First-principles data

1. Ca3Cu2Ni2As4 (space group P-3m1), La substituting for Ca (next to 6 As and 6 Cu), 1 in 9: HSE12s density of states within about 0.4 eV of the Fermi energy 0.278 states/eV per atom
2. Al4AgCuNi6 (space group I4/mmm): HSE06 density of states within about 0.4 eV of the Fermi energy 0.322 states/eV per atom, G_Hill 63.25 GPa, VRH Young's modulus 167.3 GPa, isotropic Poisson ratio (VRH) 0.323, v_L (polycrystal) 5.766 km/s, shear sound speed (polycrystalline) 2.952 km/s
3. Ni2SeS3 (space group P-3m1), nanosheet, N = 2 layers: HSE06+D3(BJ) calculated VBM–CBM gap 0.0 eV
4. Mo2VB2(101) surface (space group P4/mbm), 9.6 Å thick film: PBEsol density of states within about 0.2 eV of the Fermi energy 0.560 states/eV per atom
5. AgCaGe2, (010)-cut slab, ca. 8 Å thick, in the ordered crystal's own setting, outermost Ag sites occupied by Cu: r2SCAN workfunction 4.0 eV
6. Mg2PdO4 (space group Cmmm), Cu substituting for Pd, 1 in 4: r2SCAN ΔE_sub 0.7 eV
7. HfSc2MgO6 (space group R3), indium substitutional on hafnium, 1-in-4 replacement: r2SCAN total spin moment m_s of the cell 1 Bohr magnetons, largest local spin magnetic moment μ_spin 0.132 Bohr magnetons
8. In2ZnLa3(110) surface (space group P4/mmm), 10.6 Å thick film: HSE03+SOC density of states within about 0.2 eV of the Fermi energy 0.683 states/eV per atom
9. CuSrSF (space group P4/nmm), selenium substitutional on fluorine, 1-in-8 replacement: HSE06 calculated widest band gap in the vicinity of the Fermi level 2.386 eV, calculated HOMO-LUMO energy gap ΔE_HL 0.000 eV [measured: undoped CuSrSF (P4/nmm): band gap 3.1 eV]
10. NbTiO4, (110)-cut slab, ~7 Å thick ({100} of the parent tetragonal lattice): TM workfunction 4.3 eV
11. LuNaSe2 (space group R-3m): HSE06 lattice parameter along the a axis 4.062 Å, c 20.86 Å, density ρ 5.948 g/cc, average nearest-neighbor distance 2.874 Å, average distance from Se to its 6 nearest neighbors 2.922 Å
12. BaMgAu2Zn, (100) film, about 9 Å thick: HISS calculated VBM–CBM gap 0.0 eV
13. GaCuLa (space group P-62m): PBEsol density of states within about 0.2 eV of the Fermi energy 0.534 states/eV per atom, G_Hill 33.58 GPa, VRH Young's modulus 87.81 GPa, second-order elastic constant C11 102.1 GPa, second-order elastic constant C12 47.38 GPa, second-order elastic constant C13 67.94 GPa
14. In2AlN3 (space group P3m1), neutral Al vacancy (site 2 of 2), 36-atom cell, from the pure elements: PET-OMat-S (machine-learned potential) energy of formation 7.3 eV
15. TiZrO4 (space group P2/c): r2SCAN electron band mass 2.05 m_e
16. Mg2Ni3In (space group P63/mmc): LDA density of states within about 0.4 eV of the Fermi energy 0.684 states/eV per atom
17. Y2ScTe2 (space group P4/mbm), (101) surface, 12.4 Å film: MACE-MPA-0 (machine-learned potential) γ_surf 0.8 J/m^2
18. Bi2MgO6 (space group P4_2/mnm), gold substitutional on magnesium, 1-in-4 replacement: PBEsol+SOC (remark: doubtful) total spin moment m_s of the cell 0.938 Bohr magnetons
19. Ga2GeO5 (space group Pnnm): HSE06 (remark: doubtful: it includes the strain energy of another functional's geometry) formation energy -1.9 eV/atom
20. Hf3Cu4Si4 (space group C2/m), In substituting for Si (3-fold site), 1 in 12: PBEsol ΔE_sub 1.7 eV
21. VTi2N3 (space group P2_1/m): PBEsol density of states within about 0.4 eV of the Fermi energy 0.506 states/eV per atom
22. Sn2PbCs2Te4(010) surface (space group C2/m), 8.8 Å thick film: r2SCAN+rVV10 ionisation energy 4.6 eV
23. NbHfCN (space group P3m1), neutral missing hafnium atom (next to 6 N), 32-atom cell, μ_i = μ_i(pure element): LAK (remark: doubtful: it includes the strain energy of another functional's geometry) energy of formation 3.0 eV
24. LiH2OCl (space group Pmma), bromine substitutional on chlorine, 1-in-8 replacement: DSH calculated widest band gap in the vicinity of the Fermi level 8.530 eV, calculated HOMO-LUMO energy gap ΔE_HL 8.530 eV
25. TiIr2 (space group Fd-3m): MACE-MPA-0 (machine-learned potential) compression modulus 226 GPa
26. W2GaCuO8 (space group C2/c): DD-RSH-CAM calculated widest band gap in the vicinity of the Fermi level 2.562 eV, calculated HOMO-LUMO energy gap ΔE_HL 2.562 eV
27. Al6PAs5 (space group C2), (100) surface, 12.0 Å film: vdW-DF-cx calculated VBM–CBM gap 1.1 eV
28. Rb5AuO2Po (space group P4/mmm), neutral Rb vacancy (10-fold site), 36-atom cell: r2SCAN average outward displacement of the defect's nearest neighbors 0.140 Å, largest host-atom relaxation distance 0.221 Å
29. MgCdZn2Te4 (space group P3m1), (11-20) surface, 11.0 Å film: vdW-DF2 electron affinity (EA) 4.1 eV
30. AuAgK2Te2(11-20) surface (space group P-6m2), 9.4 Å thick film: BEEF-vdW (remark: doubtful: it includes the strain energy of another functional's geometry) γ_surf 0.3 J/m^2
31. ZnAgPd2 (space group Fm-3m): r2SCAN lattice parameter along the a axis 6.221 Å
32. Ga2Ni5Fe(100) surface (space group I4/mmm), 5.5 Å thick film: PBEsol average nearest-neighbor distance 2.394 Å, vertical distance between the film's topmost and bottommost nuclei 4.270 Å, shortest interatomic contact 2.355 Å